compound & symmetry & system & functional & result & experimental value \\
\hline
Al1 N2 Y1 & P4/nmm & - & HSE06 & calculated E_g (direct) 1.51 eV; density 5.04 g/cm³; ΔE vs. competing phases 266 meV per atom & - \\
Cl2 Nb1 S2 & C2/m & - & HSEsol & volume 23.1 A^3/atom & volume = 21.75 Å³/atom (diffraction) \\
Eu3 Li1 N2 & P-6m2 & - & r2SCAN & volume 22.4 A^3/atom & - \\
Ca2PF & Pmmn & - & r2SCAN & density 2.55 g/cm³; ΔE vs. competing phases 23 meV per atom; cohesive energy of the solid 4.52 eV atom⁻¹ & - \\
LiBO2 & I-42d & ion: Li, by: vacancy, directions: 1 & a learned potential (on structures that it relaxed and DFT didn't) & Li vacancy migration barrier along the lowest-energy path (machine-learning potential) 0.28 eV & - \\
CsAu & Fm-3m & - & PBE & volume 51.3 A^3/atom & CsAu (Pm-3m): volume = 38.71 Å³/atom (diffraction) \\
As4 Cs2 O7 & C2 & - & HSE06 & calculated E_g (direct) 4.83 eV & - \\
Cl2 O2 Se1 & P21/c & - & r2SCAN+D4 & density 2.87 g/cm³; ΔE vs. competing phases 125 meV per atom & - \\
Lu1 Pt2 Th1 & Fm-3m & - & r2SCAN & magnetic moment 0.00 μB per atom & - \\
L10 VPt & - & - & PBE & volume 14.3 A^3/atom & volume = 14.08 Å³/atom (diffraction) \\
Al1 Ge2 Li5 & P-6m2 & - & PBE & E_f -0.26 eV atom⁻¹ & - \\
EuCd & Pm-3m & - & r2SCAN & largest site-resolved magnetic moment 6.97 Bohr magnetons; net magnetization 0.00 T; absolute DOS spin polarization at E_F 0.0 %; energy gain of the FM state over the most stable alternative spin configuration -56 meV per magnetic atom & - \\
NiVF4 & Cmmm & - & LDA+U & spin-spiral rotation angle per unit length (generalized Bloch theorem) 0 ° per nm & - \\
Rb2ZnGeSe4 & I-42m & - & DD-RSH-CAM with spin-orbit coupling & calculated band gap E_g 3.26 eV & - \\
cubic Ba2BiTaO6 & Fm-3m & - & HSE06 & volume 15.9 A^3/atom & - \\
F5 K1 Mo2 N2 & I4/mmm & - & r2SCAN+rVV10 & largest site-resolved magnetic moment 0.40 Bohr magnetons; net magnetization 0.00 T & - \\
Al3 Be1 Sc3 Si2 & P-62m & - & r2SCAN & density 3.15 g/cm³; ΔE vs. competing phases 27 meV per atom; cohesive energy of the solid 4.59 eV atom⁻¹; DOS at the Fermi level 0.42 per eV per atom & - \\
RbAuI2 & R-3m & - & PBE & density 3.48 g/cm³; ΔE vs. competing phases 18 meV per atom; cohesive energy of the solid 2.40 eV atom⁻¹ & - \\
F15 Fe3 Mn2 & C2 & - & r2SCAN+U & magnetic moment 0.00 μB per atom & - \\
ZnSe2·5H2O & P21 & - & r2SCAN+rVV10 & magnetic moment 0.00 μB per atom & - \\
As7 Co4 K3 Mn4 & P4/mmm & - & r2SCAN & volume 20.4 A^3/atom & - \\
Ni2ScSbO6 & R3 & - & r2SCAN & volume 10.8 A^3/atom & - \\
Cl12 Fe3 K5 & Fmm2 & - & r2SCAN+U+rVV10 & magnetic moment 0.00 μB per atom & - \\
F7 Mn3 & Cc & - & r2SCAN+U & volume 14.8 A^3/atom & - \\